monoclinic PtAlTe4 (space group C2/m) / r2SCAN+rVV10 / atomic volume: 26 Å3/atom
PdF2 (space group P21/c) / r2SCAN+rVV10 / atomic volume: 14 Å3/atom [lab value: PdF2 (P42/mnm): volume = 13.64 Å³/atom (diffraction)]
rhombohedral Hf8C4N (space group R-3m) / r2SCAN / atomic volume: 15 Å3/atom
ThP2O6F2 (space group P-3m1) / r2SCAN+rVV10 / atomic volume: 14 Å3/atom
monoclinic Tl2NiI4Br2 (space group C2/m) / r2SCAN+U+rVV10 / atomic volume: 33 Å3/atom
Ge4SiS6 (space group Cc) / r2SCAN+rVV10 / atomic volume: 24 Å3/atom
Ga0.625V0.375N (space group P6_3mc), randomly mixed alloy / r2SCAN / atomic volume: 12 Å3/atom
Sc0.233Ti0.767N (space group Fm-3m), random alloy / r2SCAN (remark: Its Ti was calculated without spin, though such an ion may have a moment. In our three tests the state with spin was the lower, so these values may be a wrong state's) / atomic volume: 10 Å3/atom
monoclinic BaFeTeO6 (space group C2) / r2SCAN / atomic volume: 15 Å3/atom
monoclinic Ba3Sn2P4 (space group P2_1/c) / r2SCAN+rVV10 / atomic volume: 31 Å3/atom [lab value: volume = 30.63 Å³/atom (diffraction)]
monoclinic Ag2TeO3 (silver tellurite) (space group C2/m) / r2SCAN+rVV10 / atomic volume: 18 Å3/atom [lab value: Ag2TeO3 (P21/c): volume = 15.13 Å³/atom (diffraction)]
Zn0.625Cd0.375Te (space group P6_3mc), randomly mixed alloy / r2SCAN+rVV10 / atomic volume: 30 Å3/atom
VSbO5 (space group C2/c), randomly mixed alloy / r2SCAN / atomic volume: 11 Å3/atom
tetragonal ordered Hg0.5Zn0.5Te (space group I-42d) / r2SCAN+rVV10 / atomic volume: 31 Å3/atom
monoclinic AgC5O3NH4S (space group C2) / r2SCAN+rVV10 / atomic volume: 10 Å3/atom [lab value: volume = 10.91 Å³/atom (173 K, diffraction)]
V0.75Ta0.25B2 (space group P6/mmm), randomly mixed alloy / r2SCAN / atomic volume: 8 Å3/atom
V1.5Fe0.5O3 (space group C2/c), randomly mixed alloy / r2SCAN+U / atomic volume: 10 Å3/atom
hexagonal Ca2PtGe3 (space group P6/mmm) / r2SCAN / atomic volume: 22 Å3/atom [lab value: volume = 21.75 Å³/atom (diffraction)]
CsCl-type MnZn / r2SCAN / atomic volume: 14 Å3/atom [lab value: volume = 14.47 Å³/atom (diffraction)]
In0.25Ga0.75Se (space group R3m), random alloy / r2SCAN+rVV10 / atomic volume: 26 Å3/atom
Ba2Ta7.5Nb7.5O32 (space group R-3), randomly mixed alloy / r2SCAN / atomic volume: 13 Å3/atom
Zr1.333Nb4.667Ni16Ge7 (space group Fm-3m), random alloy / r2SCAN / atomic volume: 13 Å3/atom
Pb0.75Rh0.25O2 (space group P4_2/mnm), randomly mixed alloy / r2SCAN / atomic volume: 13 Å3/atom
La0.25Gd1.75O3 (space group Ia-3), randomly mixed alloy / r2SCAN / atomic volume: 16 Å3/atom